Computed values

MACE-MPA-0 (machine-learned potential) gives Hf3Ru2CoAs3 (Amm2) a polycrystalline shear modulus in the Voigt-Reuss-Hill approximation of 78.75 GPa and an E_VRH of 209.6 GPa.
optB88-vdW predicts that WMoTe4 (P-6m2) has a polycrystalline shear modulus in the Voigt-Reuss-Hill approximation of 25.08 GPa, an E_VRH of 61.46 GPa, a c11 of 119.3 GPa, a c12 of 31.84 GPa and a c13 of 10.71 GPa.
SevenNet-l3i5 (machine-learned potential) predicts that ZrCo6Ge3Si3 (P-6m2) has a polycrystalline shear modulus in the Voigt-Reuss-Hill approximation of 80.18 GPa, an E_VRH of 209.9 GPa, a c11 of 276.6 GPa, a c12 of 122.3 GPa, a c13 of 111.0 GPa and a c33 of 435.2 GPa.
SevenNet-l3i5+D3(BJ) (machine-learned potential) predicts that ScAl5N6 (R3) has a polycrystalline shear modulus in the Voigt-Reuss-Hill approximation of 92.78 GPa, an E_VRH of 238.3 GPa, a c11 of 330.6 GPa, a c12 of 150.8 GPa, a c13 of 118.9 GPa and a c33 of 245.8 GPa.
PET-OMat-S (machine-learned potential) predicts that MnFeNi6 (P4/mmm) has a polycrystalline shear modulus in the Voigt-Reuss-Hill approximation of 93.25 GPa, an E_VRH of 236.5 GPa, a c11 of 242.5 GPa, a c12 of 131.8 GPa, a c13 of 134.7 GPa and a c33 of 242.9 GPa.
PET-OMAD-S (machine-learned potential) gives YInN2 (P4/mmm) a polycrystalline shear modulus in the Voigt-Reuss-Hill approximation of 102.3 GPa, an E_VRH of 253.6 GPa, a c11 of 312.4 GPa, a c12 of 79.04 GPa, a c13 of 95.15 GPa and a c33 of 294.9 GPa.
PET-OMat-S (machine-learned potential) gives CuAuSn8 (C222) a polycrystalline shear modulus in the Voigt-Reuss-Hill approximation of 10.71 GPa, an E_VRH of 29.85 GPa, a Poisson's ratio from the Hill-averaged bulk and shear moduli of 0.394, a longitudinal sound velocity vl (polycrystalline) of 2.793 km s⁻¹, a vt (polycrystal) of 1.167 km s⁻¹ and an elastic Debye temperature θD of 133.4 K.
GFN1-xTB (tight binding) gives GeC (R-3m) a polycrystalline shear modulus in the Voigt-Reuss-Hill approximation of 93.36 GPa, an E_VRH of 230.9 GPa, a c11 of 282.8 GPa, a c12 of 76.25 GPa and a c13 of 61.49 GPa.
MACE-MPA-0 (machine-learned potential) predicts that CuZnGe2O6 (R3) has a polycrystalline shear modulus in the Voigt-Reuss-Hill approximation of 74.62 GPa, an E_VRH of 197.1 GPa, a c11 of 323.7 GPa, a c12 of 158.9 GPa, a c13 of 108.3 GPa and a c33 of 267.3 GPa.
Stillinger-Weber (force field) predicts that Zn4SSe2Te (Pm) has a polycrystalline shear modulus in the Voigt-Reuss-Hill approximation of 33.58 GPa and an E_VRH of 88.30 GPa.
LDA gives CdZn2Se3 (P3m1) a polycrystalline shear modulus in the Voigt-Reuss-Hill approximation of 24.58 GPa, an E_VRH of 65.48 GPa, a c11 of 101.4 GPa, a c12 of 46.23 GPa and a c13 of 42.90 GPa.
r2SCAN predicts that InGaAlSb3 (P3m1) has a polycrystalline shear modulus in the Voigt-Reuss-Hill approximation of 29.02 GPa, an E_VRH of 73.22 GPa, a c11 of 94.34 GPa, a c12 of 31.79 GPa and a c13 of 26.37 GPa.
spline MEAM (force field) predicts that hcp Ti has a polycrystalline shear modulus in the Voigt-Reuss-Hill approximation of 47.98 GPa, an E_VRH of 126.1 GPa, a c11 of 175.6 GPa, a c12 of 97.05 GPa, a c13 of 74.28 GPa and a c33 of 176.1 GPa. As measured, it has a shear modulus of 44 GPa (hexagonal), a Young's modulus of 110 GPa (hcp), a C11 of 162.4 GPa (single crystal), a C12 of 92 GPa (hcp), a C13 of 69 GPa (hcp) and a C33 of 189.4 GPa (hcp, single crystal, 73 K).
GFN1-xTB (tight binding) predicts that Sn3Ge6Si (R3m) has a polycrystalline shear modulus in the Voigt-Reuss-Hill approximation of 24.26 GPa, an E_VRH of 64.81 GPa, a c11 of 96.90 GPa, a c12 of 51.81 GPa, a c13 of 45.27 GPa and a c33 of 113.7 GPa.
PET-OMat-S (machine-learned potential) gives ZrTi3NbN5 (I4mm) a polycrystalline shear modulus in the Voigt-Reuss-Hill approximation of 136.3 GPa, an E_VRH of 349.3 GPa, a c11 of 445.6 GPa, a c12 of 208.3 GPa, a c13 of 156.2 GPa and a c33 of 470.7 GPa.
PET-MAD-S 1.6+D3(BJ) (machine-learned potential) predicts that Ga2TeSe (P63mc) has a polycrystalline shear modulus in the Voigt-Reuss-Hill approximation of 17.79 GPa, an E_VRH of 44.24 GPa, a c11 of 84.01 GPa, a c12 of 21.50 GPa, a c13 of 9.61 GPa and a c33 of 35.49 GPa.
SevenNet-l3i5 (machine-learned potential) predicts that KLaIrO4 (I4mm) has a polycrystalline shear modulus in the Voigt-Reuss-Hill approximation of 47.92 GPa, an E_VRH of 127.1 GPa, a c11 of 216.3 GPa, a c12 of 47.97 GPa, a c13 of 82.93 GPa and a c33 of 246.4 GPa.
SevenNet-0+D3(BJ) (machine-learned potential) gives Sc2Sb2SeTe5 (R3m) a polycrystalline shear modulus in the Voigt-Reuss-Hill approximation of 13.38 GPa, an E_VRH of 36.28 GPa, a c11 of 64.37 GPa, a c12 of 26.87 GPa, a c13 of 32.73 GPa and a c33 of 65.08 GPa.
PET-OMat-S (machine-learned potential) predicts that Li3VS4 (P-43m) has a polycrystalline shear modulus in the Voigt-Reuss-Hill approximation of 5.48 GPa, an E_VRH of 14.23 GPa, a c11 of 29.76 GPa, a c12 of 2.82 GPa, a c44 of 2.69 GPa and a Poisson's ratio from the Hill-averaged bulk and shear moduli of 0.299.
MACE-MPA-0 (machine-learned potential) predicts that Hf2VN3 (P2/m) has a polycrystalline shear modulus in the Voigt-Reuss-Hill approximation of 115.3 GPa, an E_VRH of 298.0 GPa, a Poisson's ratio from the Hill-averaged bulk and shear moduli of 0.293, a longitudinal sound velocity vl (polycrystalline) of 5.874 km s⁻¹, a vt (polycrystal) of 3.180 km s⁻¹ and an elastic Debye temperature θD of 476.2 K.
PET-OMAD-S (machine-learned potential) predicts that Sn4Ge7Si (P3m1) has a polycrystalline shear modulus in the Voigt-Reuss-Hill approximation of 27.40 GPa, an E_VRH of 70.22 GPa, a c11 of 91.86 GPa, a c12 of 37.27 GPa, a c13 of 28.44 GPa and a c33 of 110.4 GPa.
PBEsol predicts that Cd2SeTe (P-4m2) has a polycrystalline shear modulus in the Voigt-Reuss-Hill approximation of 14.53 GPa, an E_VRH of 39.46 GPa, a c11 of 71.21 GPa, a c12 of 28.62 GPa and a c13 of 40.49 GPa.
PET-OMat-S (machine-learned potential) gives AuCuI2 (R3m) a polycrystalline shear modulus in the Voigt-Reuss-Hill approximation of 10.04 GPa, an E_VRH of 27.51 GPa, a c11 of 46.81 GPa, a c12 of 25.81 GPa, a c13 of 28.48 GPa and a c33 of 62.91 GPa.
SevenNet-0 (machine-learned potential) predicts that Bi4PO4Br (C2/m) has a polycrystalline shear modulus in the Voigt-Reuss-Hill approximation of 29.53 GPa and an E_VRH of 77.20 GPa.
MACE-MPA-0 (machine-learned potential) predicts that CaMnPBr (P4/mmm) (remark: not the ground state) has a polycrystalline shear modulus in the Voigt-Reuss-Hill approximation of 30.06 GPa, an E_VRH of 74.36 GPa, a Poisson's ratio from the Hill-averaged bulk and shear moduli of 0.237, a longitudinal sound velocity vl (polycrystalline) of 4.887 km s⁻¹, a vt (polycrystal) of 2.870 km s⁻¹ and an elastic Debye temperature θD of 331.1 K.
MACE-MPA-0 (machine-learned potential) gives Hf3TiC4 (Cmmm) a polycrystalline shear modulus in the Voigt-Reuss-Hill approximation of 196.8 GPa, an E_VRH of 473.7 GPa, a Poisson's ratio from the Hill-averaged bulk and shear moduli of 0.204, a longitudinal sound velocity vl (polycrystalline) of 6.980 km s⁻¹, a vt (polycrystal) of 4.257 km s⁻¹ and an elastic Debye temperature θD of 610.2 K.
PBE predicts that zinc-blende ZnSe (F-43m) has a polycrystalline shear modulus in the Voigt-Reuss-Hill approximation of 27.03 GPa, an E_VRH of 69.91 GPa, a c11 of 79.23 GPa, a c12 of 44.98 GPa and a c44 of 36.69 GPa. Experimentally, it has a shear modulus of 29.1 GPa, a Young's modulus of 70 GPa, a C11 of 90.09 GPa (single crystal, 298 K), a C12 of 46.2 GPa and a C44 of 40.7 GPa (cubic, single crystal, 298 K).
PET-OMat-S (machine-learned potential) predicts that ZrVTi2Ge2Si6 (C2) has a polycrystalline shear modulus in the Voigt-Reuss-Hill approximation of 96.47 GPa, an E_VRH of 233.3 GPa, a Poisson's ratio from the Hill-averaged bulk and shear moduli of 0.209, a longitudinal sound velocity vl (polycrystalline) of 7.164 km s⁻¹, a vt (polycrystal) of 4.344 km s⁻¹ and an elastic Debye temperature θD of 580.4 K.
PET-MAD-S 1.6 (machine-learned potential) predicts that Zn2Pb2As3P (R3m) has a polycrystalline shear modulus in the Voigt-Reuss-Hill approximation of 29.09 GPa, an E_VRH of 73.99 GPa, a c11 of 101.0 GPa, a c12 of 35.76 GPa, a c13 of 26.76 GPa and a c33 of 105.5 GPa.
PBE gives Cd3SeTe2 (I-4m2) a polycrystalline shear modulus in the Voigt-Reuss-Hill approximation of 12.86 GPa, an E_VRH of 34.83 GPa, a c11 of 60.63 GPa, a c12 of 23.53 GPa and a c13 of 34.78 GPa.
PET-OMAD-S (machine-learned potential) gives w-AlN a polycrystalline shear modulus in the Voigt-Reuss-Hill approximation of 117.0 GPa, an E_VRH of 292.1 GPa, a c11 of 370.1 GPa, a c12 of 130.8 GPa, a c13 of 93.81 GPa and a c33 of 362.0 GPa. Experimentally, AlN (P63mc) has a shear modulus of 130.8 GPa, a Young's modulus of 310 GPa (ceramic, 99.8% purity), a C11 of 411 GPa (wurtzite, single crystal, Brillouin scattering), a C12 of 148.5 GPa (single crystal, ultrasonic pulse-echo), a C13 of 100 GPa and a C33 of 389 GPa.
GFN1-xTB (tight binding) gives wurtzite InN (P63mc) a polycrystalline shear modulus in the Voigt-Reuss-Hill approximation of 28.55 GPa, an E_VRH of 76.22 GPa, a c11 of 118.8 GPa, a c12 of 57.00 GPa, a c13 of 52.35 GPa and a c33 of 131.1 GPa. When InN (P63mc) is measured, the C12 is 104 GPa (wurtzite, 300 K). When InN (P63mc) is measured, the C11 is 225 GPa (film, grazing-incidence inelastic x-ray scattering), the C13 is 108 GPa (film, grazing-incidence inelastic x-ray scattering) and the C33 is 265 GPa (film, grazing-incidence inelastic x-ray scattering).